Simulation summary

Formula; Space group; Method; Volume per atom [Å³ per atom]; measured
AlSbO3; R-3, #148; optB86b-vdW; 14; -
zinc-blende CdS; -; HSE; 25; volume = 24.81 Å³/atom (diffraction)
Ca2PtN2; Immm; r²SCAN; 15; -
Nb14S5; Pnma, #62; GGA-PBEsol; 16; volume = 16.24 Å³/atom (diffraction)
GaSiO3; I41/a, #88; r²SCAN+rVV10; 15; -
MgCd2ZnTe4; I-4; r²SCAN+rVV10; 33; -
AgP3Se6; C2, #5; r²SCAN+D4; 24; -
CaLaFeSnO6; Pc, #7; r²SCAN+U; 12; -
hcp Tc; P63/mmc, #194; r²SCAN; 14; volume = 14.30 Å³/atom (diffraction)
Bi3SbS6; Pmc21, #26; r²SCAN+rVV10; 25; -
C14 NbMn2; -; r²SCAN; 15; -
Cs3AuGe4; Pmmn, #59; r²SCAN; 37; volume = 35.69 Å³/atom (diffraction)